Calculations on rhombohedral Bi2ZrCa (R-3m, No. 166) with HSE12s yield a volume per atom of 29.9 Å^3/atom.

With HSE06, we obtain for orthorhombic ZrHfY4P6 (Cmmm, No. 65) a volume per atom of 20.8 Å^3/atom.

With PBEsol, we obtain for MgSc2HfN4 (P2/m) (+2% uniaxial strain along [100]) a volume per atom of 11.2 Å^3/atom.

Calculations on AgAuTe2 (C2/m) with vdW-DF3-opt1 yield a volume per atom of 25.8 Å^3/atom.

Calculations on tetragonal Ga6AuLa (P4/mmm, No. 123) with HSE12s yield a volume per atom of 19.9 Å^3/atom.

With r²SCAN, we obtain for orthorhombic ZnMgSe2 (Pna21, No. 33) a volume per atom of 24.5 Å^3/atom.

With r²SCAN, we obtain for tetragonal Al3Fe4Ge (P4/mmm, No. 123) a volume per atom of 11.5 Å^3/atom.

With r²SCAN+rVV10, we obtain for YIr4In (F-43m) a volume per atom of 17.2 Å^3/atom.

With r²SCAN, we obtain for stannite-type SnHgCu2Se4 a volume per atom of 24.7 Å^3/atom. In experiments on it, the volume is 24.25 Å³/atom (diffraction).

Calculations on cubic CdZn3S4 (P-43m, No. 215) with r²SCAN+D3(BJ)-ATM yield a volume per atom of 20.7 Å^3/atom.

With SevenNet-l3i5 (machine-learned potential), we obtain for monoclinic Pt2Ru (C2/m, No. 12) a volume per atom of 15.1 Å^3/atom.

With PET-MAD-S 1.6 (machine-learned potential), we obtain for monoclinic Zr4SiGe7 (Cm, No. 8) a volume per atom of 18.2 Å^3/atom.